DFT results

With r²SCAN, we obtain for the zinc scandium gallium oxide ZnScGaO₄ (P2/m, No. 10) an enthalpy of formation of -2.6 eV per atom.

With G0W0 from r2SCAN, we obtain for BiIn3S6 (C2/m) a calculated QP gap at the G0W0 level of 1.93 eV.

Calculations on ordered Ge₀.₆₂₅Si₀.₃₇₅ (P4̄3m, No. 215) with r²SCAN yield a bulk modulus B_0 of 81 GPa.

With r²SCAN, we obtain for K₄Li₂Ba₃Mg₃H₁₈ (P3̄m1, No. 164) a V/N of 15 Å3/atom.

Calculations on the manganese titanium oxide MnTi₇O₁₆ (P2₁/m, No. 11) with r²SCAN yield a shear modulus G of 67 GPa and a Young's modulus of 179 GPa.

With r²SCAN, we obtain for NbIr3PdAl (C2/m) a V/N of 15 Å3/atom.

With r²SCAN, we obtain for Ir₃Se₆Br₂ (R3̄, No. 148) a shear modulus G of 53 GPa and a Young's modulus of 133 GPa.

Calculations on ZrAl (Pbam) with r²SCAN yield an enthalpy of formation of -0.5 eV per atom. In experiments on ZrAl (Cmcm), the formation enthalpy is -106 kJ/mol (Knudsen effusion).

Calculations on PbLa₇GaAl₇O₂₄ (P1, No. 1) with r2SCANh yield a calculated density of 6.91 g cm⁻³.

Calculations on the radium zirconium tantalum oxide Ra₂ZrTaO₆ (P6₃/mmc, No. 194) with r²SCAN yield a calculated density of 8.99 g cm⁻³, an energy relative to competing phases of 34 meV per atom and a crystal binding energy relative to isolated atoms of 6.63 eV per atom.

Calculations on Ti₅GeSb₃ (P6₃/mcm, No. 193) with PBEsol yield an enthalpy of formation of -0.7 eV per atom.

Calculations on interstitial H in C7N2S2F5 (C2/c) with r2SCAN+rVV10, against HSE06's band edges yield a trap depth of the deepest defect level, relative to the nearest band edge of 0.17 eV, a donor transition level below the conduction band minimum of 1.65 eV, an acceptor ionization energy ΔE_A from the valence band edge of 0.17 eV and a H⁺ interstitial formation energy at the valence band edge of 0.66 eV.

Calculations on a dilute Cu solute in Ti4GeN2 (Cmcm) with r²SCAN yield an enthalpy of solution of Cu of 0.12 eV, a copper solution energy E_sol at saturation of 0.12 eV, a lattice volume change per dissolved copper atom of -2.0 Å3 and a change in heat of solution ΔH_sol on going from the elemental reference to saturation of 0.00 eV.

Calculations on the ruthenium niobium oxide Ru₃Nb₄O₁₄ (P4₂/mnm, No. 136) with r²SCAN (remark: the magnetic order is undecided) yield a magnetic moment per atom of 0.1 μ_B/atom.

With r²SCAN, we obtain for the Mn-Fe-Ga compound Mn₂Fe₃Ga₃ (Pmmm, No. 47) a maximum atomic magnetic moment μ_max of 3.16 μB, a magnetization of 1.52 T, an absolute value of the spin polarization at E_F of 19 % and a min(E_non-FM) − E_FM of 34 meV per magnetic atom.

Calculations on a (1 0 2)-oriented surface of Ca-Pt compound Ca₂Pt (Pnma, No. 62) with r²SCAN yield a surface formation energy of 0.7 J/m2.